First-principles data

According to MS2, a Bi-for-Zr substitution in TiZrH4 (C2/m, #12) (1-in-4 replacement) (remark: doubtful: it includes the strain energy of another functional's geometry) has an energy of substitution of 4.49 eV.
According to PBE+D3(BJ), GaInTe2 (P63mc, #186) has a cell volume per atom of 32.4 A^3/atom.
According to MACE-MPA-0+D3(BJ) (machine-learned potential), a La-for-Th substitution in thorite (ThSiO4) (1-in-8 replacement) has an energy of substitution of 2.61 eV.
According to SevenNet-l3i5 (machine-learned potential), a P-for-S substitution (next to 5 La) in α-LaS2 (1-in-16 replacement) has an energy of substitution of 2.26 eV.
At the r2SCAN+D3(BJ) level, a sheet of In2TeSe (P63mc) (2 layers) (remark: doubtful) shows a CBM depth below vacuum of 4.13 eV.
At the HSE06 level, a two-dimensional (2D) nanosheet of C (R-3m, #166) (layer count 3) (remark: doubtful) shows a workfunction of 4.34 eV. In the lab, C (graphene, P63/mmc) shows a work function of 4.6 eV (monolayer).
According to r2SCAN, the (110) surface of zinc-blende GaP (F-43m) (7.7 Å film) has an ionisation energy of 5.60 eV. When it is measured, the ionisation energy is 6.01 eV ((110) face).
At the WC level, a (010) slab of SnGeSi4 (Imm2, #44) (slab thickness 18.0 Å, H-passivated) (remark: doubtful: it includes the strain energy of another functional's geometry) shows a surface energy γ relative to the bulk crystal and gas-phase H2 of 0.202 J/m2.
At the PET-OMAD-S (machine-learned potential) level, a (100) slab of RhLaGe3 (I4mm, #107) (d_slab = 4.4 Å) shows a specific surface energy of 0.99 J/m2.
At the LDA level, a two-dimensional (2D) nanosheet of V2NbMo3S12 (remark: doubtful) shows a density of states within about 0.4 eV of the Fermi energy of 0.483 states/eV per atom.
According to HSE03, a neutral Ti vacancy in TiSiC2 (R3m) (28-atom cell) (remark: doubtful) has a calculated maximum bandgap in the neighbourhood of the Fermi energy of 0.486 eV.
According to PBE, a thin film exposing the (10-10) face of MgTe (approx. thickness 7 Å, S instead of the outermost Te) has an average nearest-neighbour interatomic distance of 2.761 Å, a thickness between the outermost atoms of 4.927 Å and a nearest-neighbor distance between a substituted site and the rest of the film of 2.692 Å.